{"formula": "(231)-oriented K₂MgO₂ surface", "sg": "Ibam", "xc": "r2SCAN", "surface energy per unit area [J m-2]": 0.6}
{"formula": "Zr₄C₃", "sg": "C2/m", "xc": "r2SCAN", "mean atomic volume [Å³/atom]": 15}
{"formula": "(201)-oriented Nd₄Cu₂O₇ surface", "sg": "C2/m", "xc": "r²SCAN+U", "remark": "may be polar", "surface energy per unit area [J m-2]": 1.2}
{"formula": "Y3TaO7", "sg": "C2221", "xc": "an optimally tuned hybrid with spin-orbit coupling", "calculated bandgap [eV]": 6.0}
{"formula": "LiHgVO₄", "sg": "P-42₁m", "xc": "r²SCAN+U", "shear modulus G [GPa]": 23, "Young's modulus (Y) [GPa]": 61}
{"formula": "Co3(P2O7)2", "sg": "P21/c", "xc": "Boltzmann equation in r²SCAN+U", "remark": "without scattering by spins", "r2SCAN+U anisotropy ratio (max/min) of the lattice thermal conductivity at 300 K": 1.83, "smallest eigenvalue of the κ_lat tensor (r2SCAN+U, T = 300 K) [W/(m·K)]": 1.34, "average lattice thermal conductivity at 300 K from the Boltzmann transport equation with r2SCAN+U [W/(m·K)]": 2.02}
{"formula": "(010)-oriented ZrNb₂C₃ surface", "sg": "Immm", "xc": "r2SCAN", "electron work function [eV]": 3.4}
{"formula": "(010)-oriented Ga₄SbP₃ surface", "sg": "Amm2", "xc": "r²SCAN+rVV10", "surface energy per unit area [J m-2]": 1.0}
{"formula": "NaNi₃O₆", "sg": "C2/m", "xc": "r2SCAN", "compression modulus [GPa]": 76}
{"formula": "calcite-type InBO₃", "sg": "R-3c", "xc": "a model fitted to full electron-phonon transport (PBEsol, on bands fitted to HSE06's)", "maximum n-type power factor (direction-averaged, from a model fitted to full matrix elements) [μW/(cm K²)]": 2.6}
{"formula": "Ba₃SiO₅", "sg": "I4/mcm", "xc": "DD-r²SCANH with spin-orbit coupling", "calculated bandgap [eV]": 6.2}
{"formula": "(10-1)-oriented Ba₂GeTe₂Se₂ surface", "sg": "P2₁/m", "xc": "r²SCAN+rVV10", "surface energy per unit area [J m-2]": 0.3}
{"formula": "RbNaZn₃O₄", "sg": "Cm", "xc": "r2SCAN", "shear modulus G [GPa]": 38, "Young's modulus (Y) [GPa]": 100}
{"formula": "CdSb₂O₆", "sg": "P-31m", "xc": "HSE06", "calculated bandgap [eV]": 3.6, "measured": "optical gap 3.48 eV (at an unstated temperature, from a diffuse-reflectance Tauc plot, on a powder)"}
{"formula": "W₂As₃", "sg": "C2/m", "xc": "r²SCAN, from the optical spectrum", "free-carrier plasma energy [eV]": 2.42}
{"formula": "ScSnO₂", "sg": "R-3m", "xc": "r²SCAN, harmonic", "frequency of the lowest-lying optic mode at the Brillouin-zone centre (r²SCAN, imaginary taken as negative) [cm-1]": 67, "ω_max(Γ) (r2SCAN, no LO-TO splitting) [cm-1]": 587, "lowest r2SCAN phonon frequency at zone-boundary points q = G/2 (negative if imaginary) [cm-1]": 42, "softest unstable phonon frequency calculated with the r2SCAN functional (negative, or 0 if there is none) [cm-1]": 0, "upper limit of the r2SCAN phonon spectrum [cm-1]": 589, "r²SCAN mean phonon frequency [cm-1]": 285}